* RuCo2NiSi8 (R3m, no. 160), -1% biaxial strain in the (10-10) plane: PET-OMat-S (machine-learned potential) atomic volume 13.4 A^3/atom
* Ag5CdSn2 (Pmm2, no. 25), +1% uniaxial strain along [100]: GGA-PBEsol atomic volume 18.8 A^3/atom
* A15 Mo3Ir: GGA-PBEsol atomic volume 15.1 A^3/atom
* B19 WIr (Pmma): r²SCAN atomic volume 15.0 A^3/atom [measured: volume 14.78 Å³/atom (diffraction)]
* SnGeO4 (I-4m2), +2.4% uniaxial strain along [001]: PET-OMAD-S (machine-learned potential) atomic volume 12.2 A^3/atom
* TiSi2O6 (C222), +2.4% biaxial strain in the (100) plane: rigid-ion Morse (force field) atomic volume 15.9 A^3/atom
* HfTi3Nb2N6 (P4/mmm, no. 123): GGA-PBEsol atomic volume 10.1 A^3/atom
* V8CN (P4/mmm, no. 123), at 6 GPa: PET-OMAD-S (machine-learned potential) atomic volume 11.6 A^3/atom
* Pb2BiTaO6 (Pmna, no. 53): r²SCAN atomic volume 15.1 A^3/atom
* Mo3ReS8 (Pmm2, no. 25), +1% uniaxial strain along [001]: PBE+D3(BJ) atomic volume 17.3 A^3/atom
* CsCl-type CuZr, +1% biaxial strain in the (111) plane: GGA-PBEsol atomic volume 16.9 A^3/atom
* FeAlO3 (R32, no. 155), at 4 GPa: PET-OMat-S (machine-learned potential) atomic volume 9.5 A^3/atom [measured: FeAlO3 (Pna21) at ambient pressure: volume 9.85 Å³/atom (298 K, diffraction)]